{"compound": "In2GeTe4", "space_group": "Cmc21", "method": "r2SCAN+rVV10", "computed lowest direct bandgap [eV]": 0.45}
{"compound": "LaRhWO6", "space_group": "P21/c", "system": "spin polarisation off", "method": "r2SCAN", "computed lowest direct bandgap [eV]": 1.35}
{"compound": "Ti2ReO6", "space_group": "P21/c", "method": "HSE06", "computed lowest direct bandgap [eV]": 1.76}
{"compound": "Mg3(BO3)N", "space_group": "R3m", "system": "spin polarisation off", "method": "r2SCAN+rVV10", "computed lowest direct bandgap [eV]": 3.29}
{"compound": "SrFe2O3(O2)", "space_group": "P2/c", "method": "r2SCAN+U", "computed lowest direct bandgap [eV]": 2.40}
{"compound": "PtGa2SiS6", "space_group": "P42/m", "method": "r2SCAN+rVV10", "computed lowest direct bandgap [eV]": 1.32}
{"compound": "BaSnSb2S6", "space_group": "C2/c", "method": "r2SCAN", "computed lowest direct bandgap [eV]": 2.38}
{"compound": "BaLaSbO5", "space_group": "Pna21", "method": "r2SCAN", "computed lowest direct bandgap [eV]": 3.75}
{"compound": "Ba2NbMoO6", "space_group": "R-3m", "method": "HSE06", "computed lowest direct bandgap [eV]": 1.35, "calculated density [g/cm^3]": 6.79, "E_hull (compound itself excluded from the hull) [meV/atom]": 21}
{"compound": "Sr2Al2SiO7", "space_group": "P21", "method": "HSE06", "computed lowest direct bandgap [eV]": 6.18, "computed band gap in the presence of spin-orbit coupling [eV]": 5.98, "experimental value": "Sr2Al2SiO7 (tetragonal, P-421m): optical gap 5.72 eV (powder, host absorption edge, undoped, diffuse reflectance)"}
{"compound": "LiCoPO4", "space_group": "Cc", "method": "HSE06", "computed lowest direct bandgap [eV]": 5.27, "calculated density [g/cm^3]": 3.15, "E_hull (compound itself excluded from the hull) [meV/atom]": -4, "experimental value": "LiCoPO4 (Pnma): optical gap 4.6 eV (powder, main absorption edge in diffuse reflectance)"}
{"compound": "Ta2NO7", "space_group": "P-1", "method": "r2SCAN+rVV10", "computed lowest direct bandgap [eV]": 2.64}